First-principles data

Within RPA, Pd<sub>2</sub>In<sub>3</sub> (P-3m1) (geometry: r2SCAN) (remark: from fcc In) is found to have a formation energy of -0.55 eV/atom. In the lab, it shows a formation enthalpy of -276.1 kJ/mol (powder, 320 K, tin solution calorimetry). Within vdW-DF3-opt2, Ag<sub>2</sub>MoI<sub>4</sub>O<sub>14</sub> (C2/c) is found to have a formation energy of -0.72 eV/atom. sigma-phase Ta<sub>2</sub>Al was studied in AM05, where its formation energy equals -0.25 eV/atom. Experimentally, Ta2Al (P42/mnm) has a formation enthalpy of -34.2 kJ/mol (298 K, Knudsen effusion mass spectrometry). α-manganese(II) sulfide was studied in revTPSS, where its formation energy equals -0.61 eV/atom. Experiment gives it a formation enthalpy of -49 kcal/mol (alabandite, 298 K). monoclinic gallium(III) sulfide was studied in vdW-DF-cx, where its formation energy equals -0.70 eV/atom. As measured, Ga2S3 (Cc) has a formation enthalpy of -1.07 eV/atom (298 K, thermochemical tables). Within r²SCAN, cubic silicon diphosphide is found to have a formation energy of -0.14 eV/atom. Within MS2, chromium gallium carbide (P6<sub>3</sub>/mmc) is found to have a formation energy of -0.07 eV/atom. Ga<sub>4</sub>SnSe<sub>7</sub> (Pc) was studied in RPBE, where its formation energy equals -0.56 eV/atom.